At the PBE+U level, EuTiO3 [I4/mcm] shows a net magnetic moment μ of 0.00 μ_B/atom. Measurements on it find a saturation moment per atom of 1.346 μB (perovskite, slightly tetragonal at low temperature, powder, SQUID magnetometry). At the revPBE level, ordered Mn3In0.5Ga0.5C [P4/mmm] shows a net magnetic moment μ of 0.98 μ_B/atom. According to DFT (r2SCAN), a 2D form of ordered TiCl1.5Br1.5 has a net magnetic moment μ of 0.25 μ_B/atom. At the DFT (PBE) level, CuCo [Pmm2] shows a net magnetic moment μ of 0.77 μ_B/atom. At the DFT (PBE) level, Mn2NCl [P-4m2] shows a net magnetic moment μ of 1.28 μ_B/atom. According to optB86b-vdW, NaTiNBr [R3m] (+1.5% biaxial strain in the (0001) plane) (remark: doubtful: the smearing may have much effect on the result) has a net magnetic moment μ of 0.25 μ_B/atom. At the DFT (PBEsol) level, RuZrSr2O6 [I4/m] shows a net magnetic moment μ of 0.20 μ_B/atom. According to rev-vdW-DF2, Ti2Si3C3Sn2 [P3m1] has a net magnetic moment μ of 0.08 μ_B/atom.